Calculated properties

When a (110)-oriented monoclinic OsRuAs4 surface (No. 10) (d_slab = 5.3 Å) is calculated with PBEsol, the calculated band gap is 0.15 eV.

We ran PBE on a (100)-oriented monoclinic NbW2CN2 surface (No. 5) (d_slab = 12.1 Å) and found that its density of states within about 0.2 eV of the Fermi level is 0.346 states/eV per atom.

When trigonal CdHgSSe (No. 156) is calculated with MACE-MPA-0 (machine-learned potential), the bulk modulus is 43 GPa.

Experiment gives GaAlO3 (alloy, R-3c) a band gap of 6.45 eV (film, XPS energy-loss onset). When a substitutional lead impurity at the gallium site in β-GaAlO3 (with 25% lead) is calculated with vdW-DF-cx (remark: doubtful: the moment doesn't fit the electron count, so bands are partly filled on this k-mesh), the calculated widest gap near the Fermi level is 1.476 eV and the calculated gap between filled and empty levels is 0.000 eV.